DFT results

[MACE-MPA-0 (machine-learned potential)] NdPt2SiGe (space group #107), 1 + 1 superlattice: formation energy = -0.96 eV per atom
[r²SCAN] Hf4ZnSn (space group P4/mmm), 1 + 1 superlattice: formation energy = -0.20 eV per atom
[PBEsol+D3(BJ)] CaAsH (space group R3m): formation energy = -0.81 eV per atom
[optPBE-vdW] TiCoNiAl2 (space group #6), 1 + 1 superlattice (remark: doubtful: it includes the strain energy of another functional's geometry): formation energy = -0.23 eV per atom
[PBEsol] HfFeZn2Ag2 (space group #44), 1 + 1 superlattice: formation energy = 0.09 eV per atom
[PBEsol] HgGeBi2 (space group #122): formation energy = 0.20 eV per atom
[vdW-DF-cx] BaPdAgBiSb (space group #28), 2 + 2 superlattice (remark: doubtful: it includes the strain energy of another functional's geometry): formation energy = -0.63 eV per atom
[PET-OMAD-S (machine-learned potential)] MgCdTeSe (space group #123), 3 + 3 superlattice: formation energy = -0.67 eV per atom
[LDA] HfVSe2S2 (space group P-3m1), 2 + 2 superlattice (remark: doubtful: it includes the strain energy of another functional's geometry): formation energy = -1.02 eV per atom
[r²SCAN] Pd3Ag2Sb (space group #65): formation energy = -0.23 eV per atom
[r²SCAN] OsRuN4 (space group #10), 1 + 1 superlattice: formation energy = 0.35 eV per atom
[SevenNet-0 (machine-learned potential)] Hf4MnFeIr2 (space group #129), 2 + 2 superlattice: formation energy = -0.68 eV per atom
[N12] chalcopyrite copper indium sulfide (space group #122): formation energy = -0.44 eV per atom [experiment: formation enthalpy -222 kJ/mol (give or take 0.034, from 902 to 1,110 K, by Knudsen-cell mass spectrometry)]
[PBEsol] Pt2SnGeO2 (space group #7), 1 + 1 superlattice: formation energy = -0.76 eV per atom
[PBEsol] Ag8InSbBi2 (space group #115), 1 + 1 superlattice: formation energy = 0.04 eV per atom
[r²SCAN] TbYCuInC (space group Pmmm), 1 + 1 superlattice (remark: doubtful: it includes the strain energy of another functional's geometry): formation energy = -0.35 eV per atom
[GAM] Sr2OTe (space group P4/nmm): formation energy = -1.87 eV per atom
[revTPSS] LiIr2Sn2 (space group #59) (remark: doubtful: it includes the strain energy of another functional's geometry): formation energy = -0.24 eV per atom
[mBEEF] MnSeS (space group #156), 3 + 3 superlattice (remark: doubtful: it includes the strain energy of another functional's geometry): formation energy = -0.58 eV per atom
[HSE06+D3(BJ)] 3R-niobium disulfide (space group #160): formation energy = -1.26 eV per atom [experiment: NbS2 (phase not stated): formation enthalpy -356 kJ/mol (298.15 K)]
[HSE06] Pd2AgHg (space group #123): formation energy = -0.28 eV per atom
[SG4] B2 PdCu (space group #221): formation energy = -0.11 eV per atom [experiment: formation enthalpy -25.3 kJ/mol]
[SevenNet-0 (machine-learned potential)] Ti6AlSn (space group #187), 1 + 1 superlattice: formation energy = -0.34 eV per atom
[AM05] Nb5V5Cr2 (space group Pmmm), 1 + 1 superlattice (remark: doubtful: it includes the strain energy of another functional's geometry): formation energy = 0.09 eV per atom